Simulation summary

Ba3Y2O6 (I4/mmm) by DFT-r2SCAN -> shear modulus μ 37 GPa, Young's modulus E 99 GPa
PbHfO3 (lead hafnium oxide) (R-3, no. 148) by DFT-r2SCAN -> shear modulus μ 23 GPa, Young's modulus E 58 GPa
LuInF6 (P21/m, no. 11) by DFT-r2SCAN -> shear modulus μ 51 GPa, Young's modulus E 128 GPa
wurtzite gallium monoarsenide (P63mc, no. 186) by DFT-r2SCAN -> shear modulus μ 47 GPa, Young's modulus E 116 GPa; vs measured: GaAs (F-43m): shear modulus = 46.6 GPa, Young's modulus = 123 GPa
Ta2NbC3 (I4/mmm, no. 139) by DFT-r2SCAN -> shear modulus μ 229 GPa, Young's modulus E 557 GPa
NaU2Hf4P7 (P-6m2, no. 187) by DFT-r2SCAN -> shear modulus μ 55 GPa, Young's modulus E 137 GPa
Zr8Ge2C7 (P-3m1, no. 164) by DFT-r2SCAN -> shear modulus μ 138 GPa, Young's modulus E 336 GPa
Bi2Cd3OF10 (C2) by r2SCAN+rVV10 -> shear modulus μ 33 GPa, Young's modulus E 89 GPa
Mg2InSbO6 (R3, no. 146) by DFT-r2SCAN -> shear modulus μ 88 GPa, Young's modulus E 224 GPa
Cr2WMo2O12 (Pbcn) by DFT-r2SCAN -> shear modulus μ 35 GPa, Young's modulus E 84 GPa
Ni2PtGa (P4/mmm) by DFT-r2SCAN -> shear modulus μ 93 GPa, Young's modulus E 243 GPa
CsTeO3F (P21/c, no. 14) by r2SCAN+rVV10 -> shear modulus μ 9 GPa, Young's modulus E 25 GPa
Rh2InH2 (I4/mmm, no. 139) by r2SCAN+rVV10 -> shear modulus μ 61 GPa, Young's modulus E 164 GPa
NiCuBe2 (Fm-3m, no. 225) by DFT-r2SCAN -> shear modulus μ 84 GPa, Young's modulus E 217 GPa
CaTaO3 (Pnma) by DFT-r2SCAN -> shear modulus μ 77 GPa, Young's modulus E 202 GPa
δ-dinickel silicide by DFT-r2SCAN -> shear modulus μ 72 GPa, Young's modulus E 194 GPa; vs measured: Young's modulus = 160.88 GPa
CrB2 (R-3m) by DFT-r2SCAN -> shear modulus μ 224 GPa, Young's modulus E 492 GPa; vs measured: CrB2 (P6/mmm): shear modulus = 175 GPa (single crystal, 300 K, rectangular parallelepiped resonance), Young's modulus = 422.5 GPa (single crystal, 300 K, rectangular parallelepiped resonance)
Ba2SiTe4 (P21/m, no. 11) by r2SCAN+rVV10 -> shear modulus μ 12 GPa, Young's modulus E 31 GPa
K2MgSiS4 (Fddd, no. 70) by r2SCAN+rVV10 -> shear modulus μ 10 GPa, Young's modulus E 27 GPa
CoPd2Pt2 (P2/m) by DFT-r2SCAN -> shear modulus μ 80 GPa, Young's modulus E 214 GPa
K7LaIrTa7O24 (P1, no. 1) by DFT-r2SCAN -> shear modulus μ 121 GPa, Young's modulus E 303 GPa
Cu5Zn8 (I-43m, no. 217) by DFT-r2SCAN -> shear modulus μ 71 GPa, Young's modulus E 179 GPa; vs measured: Cu5Zn8 (I-43m): Young's modulus = 186.8 GPa (polycrystal, film, nanoindentation)
CuAlSi2As4 (Pmn21, no. 31) by DFT-r2SCAN -> shear modulus μ 49 GPa, Young's modulus E 122 GPa
Zn2Sn3Ta2O13 (P-1, no. 2) by DFT-r2SCAN -> shear modulus μ 79 GPa, Young's modulus E 207 GPa
ThTcCoSi2 (Cccm, no. 66) by DFT-r2SCAN -> shear modulus μ 70 GPa, Young's modulus E 181 GPa
Pd2GaSn3 (R3m) by DFT-r2SCAN -> shear modulus μ 22 GPa, Young's modulus E 62 GPa
CsInSe2 (C2/c, no. 15) by r2SCAN+rVV10 -> shear modulus μ 7 GPa, Young's modulus E 17 GPa
KPa3P4 (R-3m) by DFT-r2SCAN -> shear modulus μ 38 GPa, Young's modulus E 98 GPa
Cs2RuIr3SiAs3 (P1) by DFT-r2SCAN -> shear modulus μ 34 GPa, Young's modulus E 84 GPa
CsTa2WTe2S4 (Amm2) by DFT-r2SCAN -> shear modulus μ 20 GPa, Young's modulus E 49 GPa
NaCu6O8 (Fm-3m, no. 225) by r2SCAN+U -> shear modulus μ 43 GPa, Young's modulus E 116 GPa
RbCd2AlTe4 (I-42m, no. 121) by r2SCAN+rVV10 -> shear modulus μ 8 GPa, Young's modulus E 23 GPa